Th3LaAs4 (space group Cmmm) was studied in r²SCAN+rVV10, where its bandgap calculated with spin–orbit coupling (SOC) equals 0.00 eV.

Within r2SCAN meta-GGA, LiTlPaS4 (space group P21/m) is found to have a bandgap calculated with spin–orbit coupling (SOC) of 0.00 eV.

Within r2SCAN meta-GGA, Ir3Hf2Sc2 (space group R-3m) is found to have a bandgap calculated with spin–orbit coupling (SOC) of 0.00 eV.

Within r2SCAN meta-GGA, Pt4Si (space group I4/m) is found to have a bandgap calculated with spin–orbit coupling (SOC) of 0.00 eV.

Within r2SCAN meta-GGA, HfCr2 (space group P63/mmc) is found to have a bandgap calculated with spin–orbit coupling (SOC) of 0.00 eV.

CeIrGeH (space group P-6m2) was studied in r2SCAN meta-GGA, where its bandgap calculated with spin–orbit coupling (SOC) equals 0.00 eV.

Sn2Ag7Mg2Sb (space group Cmmm) was studied in r2SCAN meta-GGA, where its bandgap calculated with spin–orbit coupling (SOC) equals 0.00 eV.

AuPt2B2 (space group I4/mmm) was studied in r2SCAN meta-GGA, where its bandgap calculated with spin–orbit coupling (SOC) equals 0.00 eV.

Within r2SCAN meta-GGA, Ru2TaLa (space group P4/mmm) is found to have a bandgap calculated with spin–orbit coupling (SOC) of 0.00 eV.

Within r2SCAN meta-GGA, ordered Ta2.5Nb0.5Mo2 (space group P4/mmm) is found to have a bandgap calculated with spin–orbit coupling (SOC) of 0.00 eV.

In experiments on SnPd (Pnma), the band gap is 0 eV (B31, a metal, no gap). Within r2SCAN meta-GGA, orthorhombic SnPd is found to have a bandgap calculated with spin–orbit coupling (SOC) of 0.00 eV.

Within HSE06 hybrid DFT, Hg·NH3 (space group Aem2) is found to have a bandgap calculated with spin–orbit coupling (SOC) of 0.00 eV.

Within r²SCAN+rVV10, Ti4MnTe8 (space group C2/m) is found to have a bandgap calculated with spin–orbit coupling (SOC) of 0.00 eV.

Within r²SCAN+rVV10, MoV2Te6 (space group C2/m) is found to have a bandgap calculated with spin–orbit coupling (SOC) of 0.00 eV.

Within r2SCAN meta-GGA, EuPdSb (space group Pnma) is found to have a bandgap calculated with spin–orbit coupling (SOC) of 0.00 eV.

Within r2SCAN meta-GGA, SnMgSc2N (space group P4/mmm) is found to have a bandgap calculated with spin–orbit coupling (SOC) of 0.00 eV.

Within r2SCAN meta-GGA, IrCo3Sc4 (space group Pmmm) is found to have a bandgap calculated with spin–orbit coupling (SOC) of 0.00 eV.

In experiments on La3Sn5 (Cmcm), the band gap is 0 eV (metallic, no gap). La3Sn5 (space group Cmcm) was studied in r2SCAN meta-GGA, where its bandgap calculated with spin–orbit coupling (SOC) equals 0.00 eV.

Within HSE06 hybrid DFT, Sc6SbAs2P3 (space group C2/m) is found to have a bandgap calculated with spin–orbit coupling (SOC) of 0.00 eV.

Within r2SCAN meta-GGA, Pt4Y3Ca3 (space group Amm2) is found to have a bandgap calculated with spin–orbit coupling (SOC) of 0.00 eV.

ThCF (space group C2/m) was studied in HSE06 hybrid DFT, where its bandgap calculated with spin–orbit coupling (SOC) equals 0.00 eV.

Within r2SCAN meta-GGA, In5Mg6Sb (space group P2/m) is found to have a bandgap calculated with spin–orbit coupling (SOC) of 0.00 eV.

Within r2SCAN meta-GGA, Ba6InSn2 (space group Immm) is found to have a bandgap calculated with spin–orbit coupling (SOC) of 0.00 eV.

Within r2SCAN meta-GGA, Sn2CuRh4Y (space group R-3m) is found to have a bandgap calculated with spin–orbit coupling (SOC) of 0.00 eV.